Simulation summary

## Sr3Ag2Zn2Sb4 (space group P-3m1)
PBEsol results
V/N: 27.2 A^3/atom

## FePt3Ni12 (space group P4/mmm, No. 123), 6 GPa
PBEsol+DMFT results
theoretical bandgap energy: 0.00 eV

## Li5NI2 (space group Immm, No. 71)
B3LYP results
theoretical minimum vertical band gap: 4.237 eV

## Nb3Ru4Ag (space group I4/mmm)
PBEsol results
formation energy from the elements: -0.13 eV atom⁻¹

## La2FeAlSe6 (space group Fm-3m, No. 225)
PBEsol results
magnetic moment per atom: 0.25 Bohr magnetons per atom

## NbMo4Co (space group F-43m), on the lattice of NbFe4Co
r²SCAN results
N(E) within ~0.2 eV of E_F: 1.017 states/eV per atom
G_VRH: 117.3 GPa
Young's modulus (Voigt–Reuss–Hill average): 327.4 GPa
C11: 622.0 GPa
C12: 476.6 GPa
C44: 161.5 GPa

## ZnSe (space group I4/mmm, No. 139)
rev-vdW-DF2 results
N(E) within ~0.2 eV of E_F: 0.190 states/eV per atom
average Fermi velocity: 4.003 10⁵ m/s

## Ta9Cu (space group Cmmm, No. 65), 4.5 GPa
r²SCAN results
N(E) within ~0.2 eV of E_F: 1.163 states/eV per atom

## KAuCl4 (space group P2_1/c, No. 14)
r²SCAN results
length of lattice vector a: 8.735 angstrom
lattice parameter b: 6.394 angstrom
lattice parameter c: 12.23 angstrom
mass density: 3.697 g/cm³
average nearest-neighbor distance: 2.448 angstrom
angle between the a and c axes of the conventional cell: 96.20 degrees
expt.: a = 8.619, b = 6.35, c = 12.169 Å (178 K, X-ray diffraction, on the paper's own axes), density = 3.75 g/cm³ (monoclinic)

## Ru3Co2Al5 (space group R-3m, No. 166)
PBEsol results
N(E) within ~0.2 eV of E_F: 0.671 states/eV per atom

## Cu7Ag2 (space group P-31m, No. 162)
HSE06 results
remark: doubtful
N(E) within ~0.2 eV of E_F: 0.197 states/eV per atom

## Fe5Ge (space group P-3m1, No. 164), +0.5% (11-20) biaxial strain
PBEsol results
length of lattice vector a: 3.988 angstrom
lattice parameter c: 4.902 angstrom
mass density: 8.692 g/cm³
average nearest-neighbor distance: 2.419 angstrom
shortest Fe–neighbor distance in the first coordination shell: 2.408 angstrom
maximum first-shell bond length around iron: 2.879 angstrom

## ScAgTe2 (space group P3m1, No. 156)
r²SCAN results
C33: 80.70 GPa
C44: 10.62 GPa
Poisson's ratio (Voigt–Reuss–Hill average): 0.365
longitudinal wave velocity of the polycrystalline aggregate: 3.498 km s⁻¹
transverse acoustic velocity v_T in polycrystalline form: 1.612 km s⁻¹
Debye temperature (elastic): 175.5 K

## NaSc2SbO6 (space group R3, No. 146)
SevenNet-0 (machine-learned potential) results
formation energy from the elements: -2.60 eV atom⁻¹

## Ti2PtAl3 (space group P6_3/mmc, No. 194), +3% (0001) biaxial strain
PBEsol results
V/N: 16.0 A^3/atom

## Au7Cu (space group I4/mmm, No. 139)
SevenNet-l3i5 (machine-learned potential) results
V/N: 17.4 A^3/atom

## Co2ScO6 (space group P-31m, No. 162)
PBEsol results
magnetic moment per atom: 0.33 Bohr magnetons per atom

## NiCuAl4 (space group P3m1, No. 156), -2% (10-10) biaxial strain
EAM (force field) results
energy relative to the unstrained structure: 4.954 meV atom⁻¹
average in-plane stress (tensile positive): -2.666 GPa

## ordered Hg0.375Zn0.625S0.75Se0.25 (space group P3m1, No. 156), -0.8% (0001) biaxial strain
optPBE-vdW results
energy relative to the unstrained structure: 1.046 meV atom⁻¹
average in-plane stress (tensile positive): -0.765 GPa

## MgGaAlSe3Te (space group P1, No. 1)
r²SCAN results
theoretical bandgap energy: 2.58 eV

## Ir8Ge (space group I4/mmm)
PBEsol results
formation energy from the elements: 0.09 eV atom⁻¹

## In2Al4N3Sb3 (space group Cm, No. 8)
HSE06 results
theoretical bandgap energy: 0.00 eV

## C7H5NO5 (space group P-1, No. 2), -0.8% (100) biaxial strain
HSE06+D3 results
remark: doubtful
orientationally averaged effective hole mass (harmonic average): 3.556 m_0

## Bi2GaSbTe6 (space group Pm)
r2SCAN+rVV10 results
V/N: 32.6 A^3/atom

## NbPdAg (space group I4mm), on the lattice of ZrPdAg
rSCAN results
average Fermi velocity: 1.694 10⁵ m/s

## Nb2TaAu2 (space group I4/mmm, No. 139)
HSE06 results
compression modulus: 197 GPa

## CaNiSi2 (space group Cmmm, No. 65)
PBEsol results
transverse acoustic velocity v_T in polycrystalline form: 4.191 km s⁻¹
Debye temperature (elastic): 543.8 K

## C6H8P2O4 (space group P2_1/c, No. 14)
rVV10 results
V/N: 11.7 A^3/atom

## Sc2GeTe (space group P3m1, No. 156), ordered, space group P3m1, 38% unlike pairs
HSE06 results
remark: doubtful: it includes the strain energy of another functional's geometry
formation energy from the elements: -1.07 eV atom⁻¹

## HgSc2Zr (space group P4/mmm)
HSE06 results
theoretical bandgap energy: 0.00 eV

## VCdI4 (space group C2/m, No. 12)
vdW-DF-C09 results
formation energy from the elements: -0.93 eV atom⁻¹

## ordered NbReSe2.5Te1.5 (space group P3m1, No. 156), same cell size and shape as Pt2Re2Se5Te3
rev-vdW-DF2 results
theoretical bandgap energy: 0.00 eV